DFT results

Compound	Space group	System	Functional	Volume [Å³/atom]	experimental value
orthorhombic GaLaSr	Cmcm	-	r²SCAN+rVV10	36.5	-
cubic lutetium oxyfluoride (LuOF)	F-43m	-	DFT (r2SCAN)	12.3	-
tetragonal AgTmS2	I41md	-	DFT (r2SCAN)	21.2	-
SrTbAl4	R-3m	-	DFT (r2SCAN)	21.6	-
orthorhombic W5B2	Cmmm	spin polarization neglected	DFT (r2SCAN)	12.8	-
LiY2CCl2	P-3m1	-	DFT (r2SCAN)	18.6	-
tetragonal GaRhBa	P4/nmm	-	DFT (r2SCAN)	27.4	-
orthorhombic SnIn2Rh2	Immm	-	DFT (r2SCAN)	19.2	-
tetragonal Rh2SrP2	I4/mmm	-	DFT (r2SCAN)	18.5	-
PbAc2I2	R-3m	-	vdW-DF3-opt2	43.5	-
monoclinic In3KCl4	P21/m	-	r²SCAN+rVV10	29.1	-
CaCeBi2O6	Pm	-	DFT (r2SCAN)	17.7	-
orthorhombic PbNi2Nd4Sb3	Cmm2	-	DFT (r2SCAN)	27.0	-
vacancy-ordered double perovskite rubidium hexabromostannate	Fm-3m	-	r²SCAN+rVV10	33.0	-
hexagonal AcS	P-6m2	-	r²SCAN+rVV10	29.2	-
MoSi2-type Ti2Pd	I4/mmm	-	r²SCAN+rVV10	15.8	volume 16.00 Å³/atom (diffraction)
KAcTe2	R-3m	-	r²SCAN+rVV10	40.8	-
rhombohedral Sc2PI2	R-3m	-	vdW-DF3-opt2	26.1	-
trigonal lithium hexafluorozirconate	-	-	DFT (r2SCAN)	10.9	volume 11.12 Å³/atom (diffraction)
tetragonal FeBa2O4	I4/mmm	-	r²SCAN+U	15.1	-
gamma-copper iodide	-	-	DFT (r2SCAN)	27.3	volume 29.08 Å³/atom (diffraction)
Pt3GaTe2	P63/mmc	-	DFT (r2SCAN)	21.4	-
epsilon-zirconium dihydride	-	-	DFT (r2SCAN)	9.2	volume 9.25 Å³/atom (diffraction)
cubic GaPdLi2	F-43m	-	r²SCAN+rVV10	13.7	-